[DFT-PBEsol] AgCuHfSe3 [Cmcm]: cell volume per atom = 19.7 A^3/atom
[DFT-HSE06] ScRh2NiB [P4/mmm] (remark: without LO-TO splitting): highest optical phonon frequency at Γ = 583 cm-1
[DFT-r2SCAN] cubic O2 Ru1 [#205] (remark: without LO-TO splitting): highest optical phonon frequency at Γ = 616 cm-1 [experiment: O2 Ru1 (rutile, P42/mnm): highest zone-centre phonon = 715 cm⁻¹ (B2g, highest of Raman-active modes only, Raman scattering)]
[DFT-PBEsol] monoclinic Bi1 Cu1 Sr1 Te3 [#11]: ΔEf = -0.64 eV per atom
[DFT-HSE06] hexagonal Cu3 Ge2 Sc3 Si1 [#189]: ΔEf = -0.74 eV per atom
[rVV10] trigonal S1 Se5 W3 [#156]: crystal density = 8.647 g/cm³, average nearest-neighbor distance = 2.559 Å, lattice parameter a = 3.340 Å, lattice constant c = 19.45 Å, avg. NN distance at the W site (6 neighbors) = 2.568 Å
[DFT-PBEsol] hexagonal Ge1 Hf2 N1 [#194], -1.2% biaxial strain parallel to (0001): cell volume per atom = 14.7 A^3/atom
[r2SCAN+rVV10] tetragonal Ni1 Si2 V2 [#127]: ΔEf = -0.47 eV per atom
[DFT-r2SCAN] orthorhombic Au5 Pd1 [#65]: cell volume per atom = 17.1 A^3/atom
[DFT-r2SCAN] rhombohedral Pb3 S4 Sr1 [#166], ε_[1-100] = +1%, uniaxial: softest optical mode frequency at q = 0 (negative if unstable) = 31.76 cm-1
[DFT-PBEsol] tetragonal As1 Be1 Li1 [#129]: cell volume per atom = 14.2 A^3/atom [experiment: volume = 14.57 Å³/atom (diffraction)]
[DFT-r2SCAN] rhombohedral ordered Ga0.625Al0.375N [#160]: ΔEf = -1.00 eV per atom